DFT results

Calculations on MnFe3Pd2Pt2 in P4mm (-3.6% uniaxial strain along [001], other dimensions held) with PBE yield an electron spin polarization in an energy window around EF of -50.94 %, a maximum atom-resolved spin moment of 3.649 μ_B, a strain energy per atom of 15.93 meV per atom and a uniaxial stress (tension positive) of -10.28 GPa.

Calculations on ZnNi2O4 in Fd-3m (+3.6% biaxial strain in the (111) plane) with PBEsol (remark: doubtful: the average over energy may be far from the value at the Fermi level itself, and can even change the other way) yield an electron spin polarization in an energy window around EF of 79.73 %.

With revTPSS, we obtain for MnTe (manganese telluride) in Fm-3m (remark: not the ground state) an electron spin polarization in an energy window around EF of -3.61 % and a maximum atom-resolved spin moment of 4.198 μ_B. Experiment gives MnTe (hexagonal NiAs type, P63/mmc) an ordered moment of 4.8 μB (for Mn, neutron diffraction).

With PBEsol, we obtain for Mn3Co2NiPb6 in Cmmm an electron spin polarization in an energy window around EF of -6.64 % and a maximum atom-resolved spin moment of 2.381 μ_B.

With PBEsol, we obtain for HfTaTi2O8 in Pmmm an electron spin polarization in an energy window around EF of 24.49 % and a maximum atom-resolved spin moment of 0.343 μ_B.

Calculations on La2FeAlO6 in P4/mmm with PBE (remark: doubtful) yield an electron spin polarization in an energy window around EF of -80.14 % and a maximum atom-resolved spin moment of 1.149 μ_B.

Calculations on Sr2TiRuO6 in P4/mmm (at 6 GPa) with PBE (remark: doubtful) yield an electron spin polarization in an energy window around EF of 21.17 % and a maximum atom-resolved spin moment of 0.356 μ_B.

Calculations on BaYAgCuO5 in P4mm (+0.5% biaxial strain in the (001) plane) with SCAN yield an electron spin polarization in an energy window around EF of -22.13 % and a maximum atom-resolved spin moment of 0.333 μ_B.

Calculations on TaV2MoSe6 in R3 with PBE (remark: doubtful: the average over energy may be far from the value at the Fermi level itself, and can even change the other way) yield an electron spin polarization in an energy window around EF of 15.79 %.

With LDA, we obtain for MnCuP in Pnma an electron spin polarization in an energy window around EF of -32.54 % and a maximum atom-resolved spin moment of 1.115 μ_B.

Calculations on MnCoNi6 in P4/mmm (+1.6% biaxial strain in the (001) plane) with PBEsol yield an electron spin polarization in an energy window around EF of -66.24 %, a maximum atom-resolved spin moment of 3.211 μ_B, a strain energy per atom of 4.205 meV per atom and an average in-plane normal stress (+ tensile, − compressive) of 4.277 GPa.

Calculations on Co3Pt2Cu3Al8 in Pmm2 (+1.2% biaxial strain in the (001) plane) with vdW-DF-C09 (remark: doubtful: the smearing may have much effect on the result) yield an electron spin polarization in an energy window around EF of -0.13 % and a maximum atom-resolved spin moment of 0.329 μ_B.

Calculations on LaVSe4 in P-6m2 with r²SCAN+rVV10 yield an electron spin polarization in an energy window around EF of 87.28 % and a maximum atom-resolved spin moment of 2.190 μ_B.

Calculations on a two-dimensional (2D) nanosheet of Zr2MoTiSe8 with PBE yield an electron spin polarization in an energy window around EF of 13.02 % and a maximum atom-resolved spin moment of 0.353 μ_B.

With PBE, we obtain for Fe4As in P-43m an electron spin polarization in an energy window around EF of -37.76 % and a maximum atom-resolved spin moment of 2.254 μ_B.

Calculations on Gd2Au2GaAs in P-6m2 with r2SCAN (remark: doubtful) yield an electron spin polarization in an energy window around EF of 36.33 %.

With PBEsol, we obtain for Li3Co2NiO6 in C2/m (-0.8% biaxial strain in the (001) plane) an electron spin polarization in an energy window around EF of 39.45 %, a maximum atom-resolved spin moment of 0.815 μ_B, a strain energy per atom of 1.033 meV per atom and an average in-plane normal stress (+ tensile, − compressive) of -2.263 GPa.

Calculations on GaVO2Se2 in P-6m2 with LDA yield an electron spin polarization in an energy window around EF of -15.40 % and a maximum atom-resolved spin moment of 0.173 μ_B.

With PBEsol, we obtain for W2VN3 in P-6 (on the lattice of Ta2VN3) (remark: doubtful) an electron spin polarization in an energy window around EF of 26.00 % and a maximum atom-resolved spin moment of 0.502 μ_B.

Calculations on CrTiNbN3 in P3m1 (-3% biaxial strain in the (0001) plane, other dimensions held) with PBE yield an electron spin polarization in an energy window around EF of -0.20 % and an average in-plane normal stress (+ tensile, − compressive) of -22.58 GPa.

Calculations on Mn3HgSTe3 in P3m1 with LDA yield an electron spin polarization in an energy window around EF of -39.55 % and a maximum atom-resolved spin moment of 4.231 μ_B.

Calculations on Ca2RuSnO6 in P4/mmm (on the lattice of Pb2RuSnO6) with PBE (remark: doubtful) yield an electron spin polarization in an energy window around EF of -58.84 % and a maximum atom-resolved spin moment of 1.427 μ_B.

With PBEsol, we obtain for Sr2CeWS6 in P4/mmm (at 2 GPa) an electron spin polarization in an energy window around EF of -0.43 %.

With PBEsol, we obtain for SrCaMn2Bi4 in P4mm (+2.4% uniaxial strain along [100], other dimensions held) (remark: not the ground state) an electron spin polarization in an energy window around EF of -20.02 %, a maximum atom-resolved spin moment of 3.823 μ_B, a strain energy per atom of 4.010 meV per atom and a uniaxial stress (tension positive) of 1.900 GPa.

With PBEsol, we obtain for corundum V2O3 in R-3c (+2.4% uniaxial strain along [0001], other dimensions held) (remark: doubtful) an electron spin polarization in an energy window around EF of 5.51 %.

Calculations on WReSe4 in P-6m2 with r²SCAN+rVV10 yield an electron spin polarization in an energy window around EF of 74.50 % and a maximum atom-resolved spin moment of 0.886 μ_B.

Calculations on Bi2FeAlO6 in Fm-3m with PBEsol yield an electron spin polarization in an energy window around EF of -96.57 %.

With RPBE, we obtain for ZnCo2Ge in Fm-3m (on the lattice of FeCo2Ge) (remark: doubtful) an electron spin polarization in an energy window around EF of 44.48 %.

Calculations on CdBeTiPb2 in P4/nmm with PBEsol yield an electron spin polarization in an energy window around EF of -5.06 % and a maximum atom-resolved spin moment of 0.100 μ_B.

Calculations on NbV2O6 in P-3m1 with r²SCAN+D3(BJ)-ATM yield an electron spin polarization in an energy window around EF of 100 % and a maximum atom-resolved spin moment of 1.280 μ_B.

With PBEsol, we obtain for Fe2AlO4 spinel in Fd-3m (+3.6% shear strain between [001] and [110]) (remark: doubtful: the average over energy may be far from the value at the Fermi level itself, and can even change the other way) an electron spin polarization in an energy window around EF of -70.97 %.